First-principles data

When FeMnF$_6$ (No. 139) is calculated with r2SCAN+U, the cell volume per atom is 14.4 A^3/atom. When Gd$_2$LiN$_2$ (No. 129) is calculated with r2SCAN, the shear modulus is 57 GPa and the elastic modulus (E) is 138 GPa. When Li2FeSe2 (Ibam) is calculated with r2SCAN+rVV10, the magnetic moment per atom is 0.00 μ_B/atom. When YH2BO4 (Fdd2) is calculated with r2SCAN+rVV10, the calculated density is 4.16 g/cm3, the E$_{compound}$ − E$_{competing}$ phases is 18 meV per atom and the atomisation energy per atom is 5.86 eV/atom. When MoBi$_2$O$_6$ (No. 121) is calculated with HSE06, the theoretical bandgap is 3.90 eV. As measured, MoBi2O6 (Pca21) has a band gap of 2.6 eV (photocatalyst sample). When Ta$_2$RbSe$_4$ (No. 187) (NM calculation) is calculated with PBE, the heat of formation is -0.99 eV/atom. When lithium samarium selenide (LiSmSe2) (R-3m, no. 166) is calculated with PBEsol, the ΔE(f → empty bands) in the Hubbard-I limit is 6.4 eV. When 2H-molybdenum disulphide is calculated with r2SCAN+D4, the cell volume per atom is 18.2 A^3/atom. In experiments on it, the volume is 17.86 Å³/atom (diffraction). When LaCN$_2$I (No. 11) is calculated with r2SCAN+rVV10, the E$_{compound}$ − E$_{competing}$ phases is 5 meV per atom. We ran r2SCAN on WHfC$_2$ (No. 194) and found that its heat of formation is -0.61 eV/atom. We ran HSE06 on HgCr2Se4 (Fd-3m) and found that its magnetic moment per atom is 0.86 μ_B/atom. Measurements on it find a saturation moment per atom of 0.806 μB (spinel). We ran r2SCAN on Cd$_2$La (No. 191) and found that its calculated density is 7.53 g/cm3, its E$_{compound}$ − E$_{competing}$ phases is -41 meV per atom, its atomisation energy per atom is 2.44 eV/atom and its total density of states (TDOS) at E$_F$ is 0.69 per eV per atom. When N$_2$H$_8$KMoF$_6$ (No. 225) is calculated with r2SCAN (remark: the magnetic order is undecided), the max. atomic moment is 1.67 μ_B, the magnetization is 0.19 T and the energy by which FM order is favored over the best competing order is 0.0 meV per magnetic atom. We ran r2SCAN+rVV10 on FeCuOF$_3$ (No. 2) and found that its magnetic moment per atom is 0.00 μ_B/atom. When Ga$_2$Ni$_2$S$_5$ (No. 164) is calculated with r2SCAN, the magnetic moment per atom is 0.00 μ_B/atom. When Pt$_2$UB (No. 180) is calculated with PBE, the calculated density is 15.75 g/cm3, the E$_{compound}$ − E$_{competing}$ phases is 152 meV per atom, the atomisation energy per atom is 6.42 eV/atom and the total density of states (TDOS) at E$_F$ is 1.58 per eV per atom. When CaGeF6 (Pna21) is calculated with DD-r2SCANH with spin-orbit coupling, the theoretical bandgap is 12.77 eV. When BaPbHgF6 (P-6) is calculated with r2SCAN, harmonic, the lowest zone-center optical phonon frequency from r2SCAN (imaginary modes shown as negative) is 18 cm-1, the highest zone-centre mode frequency from r²SCAN, neglecting LO–TO splitting is 378 cm-1, the r2SCAN minimum phonon frequency ω$_{min}$ over cell-doubling modes (< 0 if imaginary) is 11 cm-1, the most negative vibrational frequency with the r2SCAN meta-GGA (0 if all frequencies are real) is 0 cm-1, the highest frequency in the r²SCAN phonon dispersion is 383 cm-1 and the phonon DOS centroid (r2SCAN) is 170 cm-1. When barium tetrafluoroborate (No. 12) is calculated with PBE, the heat of formation is -3.24 eV/atom. We ran r2SCAN on GaNiFe (No. 194) and found that its max. atomic moment is 2.95 μ_B, its magnetization is 0.99 T, its spin polarization ratio at the Fermi energy (absolute value) is 53 % and its energy by which FM order is favored over the best competing order is 17.9 meV per magnetic atom. We ran LDA on Mn2Ge (I4/mmm) and found that its noncollinear stabilization energy relative to the most stable collinear configuration is 26.9 meV per magnetic atom, its non-collinear energy gain ΔE at fixed cell and atomic positions is 25.3 meV per magnetic atom, its noncoplanar energy gain ΔE vs. the lowest collinear or coplanar spin arrangement is 0.0 meV per magnetic atom, its energy gain ΔE of the lowest spin order identified, collinear or noncollinear, vs. the candidate's own order is 33.6 meV per magnetic atom, its angle between the closest noncollinear magnetic moments is 106 degrees and its m$_{net}$ per magnetic atom (spins free to rotate) is 1.28 μ_B. When GaIr$_3$YGd (No. 160) is calculated with r2SCAN (remark: the magnetic order is undecided), the magnetic moment per atom is 1.19 μ_B/atom. We ran r2SCAN with independent particles and HSE06's gap, at long wavelengths on ScTlCs$_2$F$_6$ (No. 87) (gap: HSE06, wavelength: 589, thickness: 500) and found that its index of refraction n(λ → ∞) at the independent-particle level is 1.61 and its zero-frequency birefringence at the independent-particle level is 0.001. We ran r2SCAN+rVV10 on NbTi$_6$Na$_3$O$_{16}$ (No. 11) and found that its shear modulus is 22 GPa and its elastic modulus (E) is 59 GPa.